{"compound": "D03 Fe3Si", "method": "DFT-PBEsol", "a-axis lattice constant [Å]": 5.530, "crystallographic density D_x [g/cc]": 7.683, "average nearest-neighbor distance [Å]": 2.395, "avg. distance from Si to its 8 NNs [Å]": 2.395, "expt.": "a = 5.653 Å, density 7.23 g/cm³ (cubic)"}
{"compound": "TiRh2Ni", "space_group": "P4/mmm, No. 123", "system": "Pd_Ni, substituted fraction x = 1/8", "method": "DFT-r2SCAN", "substitution energy [eV]": 0.00}
{"compound": "NaHoS2", "space_group": "R-3m, No. 166", "system": "(10-10) facet, 4.5 Å slab", "method": "DFT-PBEsol", "remark": "not the ground state", "total magnetic moment per atom [Bohr magnetons per atom]": 1.00}
{"compound": "FeCoPt2", "space_group": "I4/mmm, No. 139", "system": "B_i×, 32-atom supercell", "method": "DFT-r2SCAN", "electronic DOS in a window of about ±0.4 eV centered on the Fermi energy [states/eV per atom]": 0.471, "spin polarization P close to the Fermi level [%]": -40.94, "net spin magnetic moment per cell [μB]": 46.82, "highest spin magnetic moment among all atomic sites [μB]": 3.376}
{"compound": "Ba3SrCa2", "space_group": "P4/mmm, No. 123", "system": "(110) facet, 6.6 Å slab", "method": "DFT-PBEsol", "E_vac − E_F [eV]": 2.43}
{"compound": "Sc4InGaON5", "space_group": "P1, No. 1", "system": "closely spaced impurity pair", "method": "MACE-MPA-0 (machine-learned potential)", "pairwise interaction energy ΔE_int (positive = repulsive) [eV]": 0.397}
{"compound": "Cr3Si-type Mo3Sn", "method": "r²SCAN+D3(BJ)-ATM", "electronic DOS in a window of about ±0.4 eV centered on the Fermi energy [states/eV per atom]": 0.548}
{"compound": "wurtzite MgTe", "system": "In_Mg, substituted fraction x = 1/18", "method": "DFT-PBEsol", "remark": "doubtful", "net spin magnetic moment per cell [μB]": 0.497, "highest spin magnetic moment among all atomic sites [μB]": 0.110}
{"compound": "Cu2SnSeTe2", "space_group": "Cmc21, No. 36", "method": "SCAN", "remark": "doubtful: it includes the strain energy of another functional's geometry", "enthalpy of formation [eV per atom]": -0.15}
{"compound": "Ta4AuC2As", "space_group": "P-6m2", "system": "(11-20) surface, 6.5 Å film", "method": "PET-OMat-S (machine-learned potential)", "E_surf [J m-2]": 2.20}
{"compound": "MgBeCd2Te4", "space_group": "Cm, No. 8", "system": "(010) facet, 11.0 Å slab", "method": "DFT-PBEsol", "ionization energy [eV]": 5.37}
{"compound": "cubic BaSnO3", "space_group": "Pm-3m", "system": "neutral Cu interstitial, 40-atom cell, from the pure elements", "method": "DFT-PBEsol", "ΔE_f [eV]": 4.14}
{"compound": "Ti2SnPtS8", "space_group": "P3m1", "method": "SOGGA11-X", "theoretical maximum gap around the Fermi energy [eV]": 2.610, "theoretical energy gap between occupied and unoccupied states [eV]": 2.610}
{"compound": "In2AlGa2As4Bi", "space_group": "C2221", "method": "PET-OMat-S (machine-learned potential)", "bulk modulus K [GPa]": 49}
{"compound": "TiRh4Zn2Ga", "space_group": "P4/mmm, No. 123", "system": "V_Zn× (site 2 of 2), 32-atom cell, chemical potentials of the pure elements", "method": "DFT-r2SCAN", "ΔE_f [eV]": 2.70}
{"compound": "RuRhAl2", "space_group": "Fm-3m, No. 225", "system": "(110) facet, 6.3 Å slab", "method": "DFT (LDA)", "remark": "doubtful: it includes the strain energy of another functional's geometry", "E_surf [J m-2]": 2.62}
{"compound": "Mg2HgZn3Te6", "space_group": "P3m1, No. 156", "system": "V_Te× (site 3 of 6), 36-atom supercell", "method": "DFT-HSE06", "theoretical maximum gap around the Fermi energy [eV]": 2.131, "theoretical energy gap between occupied and unoccupied states [eV]": 2.131}
{"compound": "stannite Cu2CdSnS4", "method": "HISS", "remark": "doubtful", "theoretical maximum gap around the Fermi energy [eV]": 1.480, "expt.": "band gap 1.45 eV"}
{"compound": "Fe2Sb3", "space_group": "R-3c", "system": "(10-11) surface, 5.2 Å film", "method": "DFT-HSE06", "theoretical band-gap energy [eV]": 0.00}
{"compound": "Sr2ScO3Cl", "space_group": "P4/nmm", "system": "(100) surface, 8.1 Å film", "method": "vdW-DF2", "remark": "doubtful: it includes the strain energy of another functional's geometry", "E_surf [J m-2]": 0.88}
{"compound": "ordered AlP0.5As0.5", "space_group": "P-1, No. 2", "method": "DFT-PBEsol", "V/N [A^3/atom]": 16.9}
{"compound": "Mg3BN3", "space_group": "P4/mmm, No. 123", "system": "Mn_B, substituted fraction x = 1/8", "method": "DFT-r2SCAN", "substitution energy [eV]": 3.44}
{"compound": "RhIn6", "space_group": "P4/mmm, No. 123", "system": "V_In× (site 1 of 3), 28-atom supercell", "method": "DFT-r2SCAN", "mean radial displacement of the defect's first coordination shell (positive outward) [Å]": -0.072, "maximum change in position of a host atom [Å]": 0.125}
{"compound": "BeZn2SeTe2", "space_group": "P3m1", "system": "(11-20) surface, 10.2 Å film", "method": "DFT-HSE06", "average nearest-neighbor distance [Å]": 2.405, "vertical distance between the film's topmost and bottommost nuclei [Å]": 9.072, "shortest interatomic distance d_min [Å]": 2.130}